Calculated properties

crystal  symmetry  method  shear modulus [GPa]  Young's modulus [GPa]  observed
trigonal YSiI  P-3m1  DFT-r2SCAN  9  23  -
SrCuSi  P63/mmc  DFT-r2SCAN  29  75  -
orthorhombic CuMgVO4(OH)  P212121  DFT-r2SCAN  51  127  -
rhombohedral HfTaB2N  R3m  DFT-r2SCAN  200  490  -
ZnPo  F-43m  r2SCAN+rVV10  20  52  -
hP12-WB2  P63/mmc  DFT-r2SCAN  238  578  -
trigonal TeSe2  P-3  r2SCAN+rVV10  17  41  -
monoclinic ordered Cd0.5Zn0.5Sb  P21/c  DFT-r2SCAN  27  69  -
rhombohedral Hf2B2N  R-3m  DFT-PBEsol  215  508  -
orthorhombic gallium antimonate  Cmmm  DFT-r2SCAN  110  281  -
monoclinic Pb4Fe2Cr3Sb3O16  Cm  r2SCAN+U  22  58  -
Cu3Sb  P63/mmc  DFT-r2SCAN  17  50  -
rhombohedral BiGeSe3  R3m  r2SCAN+rVV10  10  28  -
Si7P9H3  P3  DFT-r2SCAN  21  48  -
trigonal MoTc6C  P3m1  DFT-r2SCAN  123  325  -
La2Y  P63/mcm  DFT-PBEsol  19  47  -
tetragonal Fe2CoIr  P4/mmm  DFT-r2SCAN  103  268  -
orthorhombic MgBeTi2V2O8  Cmc21  r2SCAN+U  82  213  -
tetragonal CrMn4Cu2Al5Si6  P4mm  DFT-r2SCAN  136  327  -
trigonal bismuth pyrotitanate  P31  DFT-r2SCAN  39  104  -
rock-salt lutetium monotelluride  Fm-3m  DFT-PBEsol  21  58  -
triclinic ordered LaGa1.5Al0.5N3  P1  DFT-PBEsol  59  155  -
cubic red copper oxide  Pn-3m  r2SCAN+rVV10  6  18  shear modulus = 10.3 GPa (single crystal, ultrasonic), Young's modulus = 30.1 GPa
hexagonal ScW2C3  P63/mmc  DFT-r2SCAN  163  416  -
CuBe4O4F  P3m1  r2SCAN+U  109  276  -
monoclinic K8Pr6Se3S12  P2  r2SCAN+rVV10  24  60  -
tetragonal Mn2TiO6  P42/mnm  DFT-r2SCAN  122  315  -
tetragonal K3MgP  P4/nmm  DFT-r2SCAN  6  15  -
cubic CsBaYWO6  F-43m  DFT-r2SCAN  76  194  -
cubic TaVMo2  Fm-3m  DFT-r2SCAN  71  194  -
monoclinic KPtBi  P21/m  DFT-r2SCAN  12  32  -
tetragonal ZrNbRu4InSn  P4/mmm  r2SCAN+rVV10  117  299  -